CsCl-type YMg by DFT (PBEsol) => formation energy from the elements -0.10 eV per atom; vs experiment: formation enthalpy -25.2 kJ/mol (powder)
CdMg2N2 in P-3m1, trigonal by PET-OMat-S (machine-learned potential) => formation energy from the elements -0.27 eV per atom
ordered Cd0.5Zn0.5S in P3m1, trigonal by DFT (LDA) => formation energy from the elements -0.77 eV per atom
RuCuAl2 in P4/mmm, tetragonal by WC (remark: doubtful: it includes the strain energy of another functional's geometry) => formation energy from the elements -0.50 eV per atom
Ta2NbCN2 in Amm2 by PET-OMat-S (machine-learned potential) => formation energy from the elements -0.89 eV per atom
CoNiSi4 in R-3m, rhombohedral by PET-OMat-S (machine-learned potential) => formation energy from the elements -0.43 eV per atom
In3W in Fm-3m by rSCAN (remark: doubtful: it includes the strain energy of another functional's geometry) => formation energy from the elements 0.92 eV per atom
A15 Mo3Ge in Pm-3n by DFT (LDA) => formation energy from the elements -0.20 eV per atom; vs experiment: formation enthalpy -21 kJ/mol
B2AsN in P-4m2 by DFT (r2SCAN) (remark: doubtful) => formation energy from the elements 0.02 eV per atom
Nb4CN3 in P4/mmm by DFT (PBEsol) => formation energy from the elements -1.04 eV per atom
Zr3MoAl2N2 in P3m1, trigonal by WC (remark: doubtful: it includes the strain energy of another functional's geometry) => formation energy from the elements -0.97 eV per atom
TiTa2NbGe4 in I-4m2 by DFT (LDA) (remark: doubtful: it includes the strain energy of another functional's geometry) => formation energy from the elements -0.17 eV per atom
TaMo3N4 in P-6m2 by DFT (PBE) (remark: doubtful: it includes the strain energy of another functional's geometry) => formation energy from the elements -0.59 eV per atom
magnesium germanium nitride in P3m1, trigonal by DFT (PBEsol) (remark: doubtful) => formation energy from the elements -0.50 eV per atom
rock-salt zinc selenide by DFT (PBEsol) => formation energy from the elements -0.41 eV per atom; vs experiment: ZnSe (F-43m): formation enthalpy -163 kJ/mol (298 K)
BaCu2Se2 in I4/mmm, tetragonal by DFT (LDA) => formation energy from the elements -0.89 eV per atom
B1 magnesium sulfide by DFT (PBEsol) => formation energy from the elements -1.50 eV per atom; vs experiment: formation enthalpy -346 kJ/mol (298.15 K)
ordered Zr0.75Ti0.25C in Pm-3m, cubic by PET-OMAD-S (machine-learned potential) => formation energy from the elements -0.87 eV per atom
AuAg2In in P-3m1, trigonal by DFT (PBE) => formation energy from the elements 0.02 eV per atom
Mg4Te3Se in Cm by DFT (LDA) => formation energy from the elements -0.93 eV per atom
rock-salt LaTe in Fm-3m by DFT (LDA) => formation energy from the elements -1.62 eV per atom; vs experiment: formation enthalpy -279.2 kJ/mol, or -1.447 eV/atom (298 K, Knudsen effusion mass spectrometry)
scheelite-type calcium tungstate by RPBE (remark: doubtful: it includes the strain energy of another functional's geometry) => formation energy from the elements -2.58 eV per atom; vs experiment: formation enthalpy -2.8418 eV/atom (single crystal, 298 K)
HfSnS4 in I-4, tetragonal by PET-OMAD-S (machine-learned potential) => formation energy from the elements -0.73 eV per atom
cubic perovskite cesium cadmium bromide by PBE+D3(BJ) => formation energy from the elements -1.46 eV per atom; vs experiment: CsCdBr3 (P63/mmc): formation enthalpy -743 kJ/mol (powder, 298.1 K, solution calorimetry)
WMoC in I-4m2 by SevenNet-l3i5 (machine-learned potential) => formation energy from the elements -0.05 eV per atom
YLuP2O8 in I-4m2, tetragonal by DFT (PBE) => formation energy from the elements -2.95 eV per atom
HfZr2NbN4 in I-4m2, tetragonal by DFT (r2SCAN) => formation energy from the elements -1.72 eV per atom
SrSn2P2 in P-3m1, trigonal by DFT (PBEsol) => formation energy from the elements -0.32 eV per atom
VTaSi2 in P-6m2, hexagonal by MACE-MPA-0 (machine-learned potential) => formation energy from the elements 0.27 eV per atom
InAl2P2As in P3m1, trigonal by PET-OMat-S (machine-learned potential) => formation energy from the elements -0.43 eV per atom
Ta3Sn in Pm-3n, cubic by DFT (r2SCAN) => formation energy from the elements -0.08 eV per atom
Ti2WRu3 in P4/mmm by PET-OMat-S (machine-learned potential) => formation energy from the elements -0.42 eV per atom